r²SCAN+rVV10 gives Mn5GeSi2 [Amm2] a formation energy of -0.34 eV/atom. r2SCAN gives Ir2Ta2Sr [I4/mmm] a bulk modulus of 142 GPa. r2SCAN gives Ru3Ba4O10 [Cmce] a density of 6.69 g/cm³, an energy above competing phases of -13 meV/atom and a cohesive energy of 5.43 eV/atom. r2SCAN gives Ag3Gd2CsTe5 [Cmcm] a magnetic moment of 0.00 μB/atom. r2SCAN predicts that Mo3TiAs4 [Pm] has a magnetic moment of 0.00 μB/atom. When SnZn10Rh18B8 (P4/mbm) is measured, the volume is 12.20 Å³/atom (diffraction). r2SCAN predicts that SnZn10Rh18B8 [P4/mbm] has a volume of 12.3 Å³/atom. When Ti2N (P42/mnm) is measured, the formation enthalpy is -397.4 kJ/mol (handbook value quoted as experimental). r2SCAN predicts that dititanium nitride [Fd-3m] has a formation energy of -1.37 eV/atom. the study of a defect in HSE06 (with r²SCAN+rVV10's lattice and size correction) predicts that tungsten incorporated on the indium sublattice (W_{In}) in ordered In0.5Ga0.5As0.5P0.5 [R3m] has a defect's donor level by HSE06, below the conduction-band bottom of 0.03 eV and a defect's deepest level by HSE06, from the nearer band edge of 0.03 eV. r2SCAN gives the (001) surface of ZrOTe [P4/nmm] an ionization potential of 5.47 eV. optB86b-vdW predicts that TiGeO3 [R-3] has a density of 3.99 g/cm³ and an energy above competing phases of 54 meV/atom. r²SCAN+rVV10 gives SnLa2As [R-3m] a volume of 32.0 Å³/atom. r²SCAN+rVV10 predicts that V5Se8 [C2/m] has a volume of 19.9 Å³/atom. r2SCAN predicts that Zn15Mg2Sm2 [R-3m] has a density of 7.15 g/cm³, an energy above competing phases of 11 meV/atom and a states at Fermi level of 0.23 per eV per atom. a calculation of effective masses (r²SCAN on HSE06's structure, without spin-orbit coupling) gives ZnAl2GeN4 [Pmn21] a distance from the electrons' edge to the other spin's of 0.00 eV, an electrons' distance to the next band at their edge of 2.22 eV, a holes' least distance to the next band, among the states near their edge of 0.01 eV, a hole mass in the lightest direction of 0.82 mₑ, a hole mass in the heaviest direction of 7.17 mₑ and a distance from the holes' edge to the other spin's of 0.00 eV. r2SCAN gives Cu3GeP7 [P2_1/m] a computed band gap of 0.16 eV. HSE06 predicts that SnICl [Pnma] has a computed least direct gap of 3.15 eV and a computed band gap with spin-orbit coupling of 2.97 eV. Measurements on La2Mo3O12 (C2/c) find a formation enthalpy of -2.636 eV/atom (monoclinic). HSE06 gives La2Mo3O12 [C2/c] a formation energy of -2.56 eV/atom. r2SCAN gives Ni2As (111) [Cmc2_1] (treated as non-magnetic) a surface energy of 1.15 J/m2. r2SCAN predicts that BiRhNa [Pnma] has a density of 8.34 g/cm³, an energy above competing phases of 47 meV/atom, a cohesive energy of 3.19 eV/atom and a states at Fermi level of 0.42 per eV per atom. HSE06 gives ordered Hg0.5Cd1.5AsBr [Pmma] a computed band gap of 1.78 eV. r2SCAN predicts that Zr3As (100) [P4_2/n] has a surface energy of 1.84 J/m2. r²SCAN+rVV10 gives In2Mg2Sr [I4/mmm] a volume of 27.8 Å³/atom. the study of a defect (r²SCAN, against HSE06's band edges) gives a nickel interstitial (Ni_{i}) in Ta3YN6 [P2_1/m] a defect's formation energy in mid-gap, under the growth that favours it of 1.18 eV and an interstitial's formation energy in mid-gap, from its element of 1.18 eV. r2SCAN gives GaFe14V [Cmmm] a formation energy of -0.06 eV/atom. r²SCAN+rVV10 predicts that La3SbSe6 [Cmc21] has a density of 5.56 g/cm³, an energy above competing phases of 63 meV/atom and a cohesive energy of 4.95 eV/atom. r2SCAN predicts that PdCa3N [Pm-3m] has a formation energy of -0.75 eV/atom. HSE06+D3 predicts that a neutral vacant sulfur site (Va_{S}) in Sn3BaS4 [Pm] has a change of the net moment by a vacancy of 0.00 μB. RPBE predicts that the (001) surface of HfTaN [P4/nmm] has an adsorption energy of whole CO in RPBE of -0.72 eV. r2SCAN gives magnesium hexafluorostannate [Fm-3m] a computed band gap of 6.13 eV. r2SCAN gives the (113) surface of Zr3ZnGa3 [Cmcm] a surface energy of 1.62 J/m2. an optimally tuned hybrid (PBE-based) gives Sn3Sr14As12 [R3] a tuned share of exact exchange at short range of 28.3 % and a spread of the Wannier function that it's tuned on of 3.59 Å². r2SCAN predicts that Zn7Cd8ReSi16P32 [C2] has a bulk modulus of 89 GPa.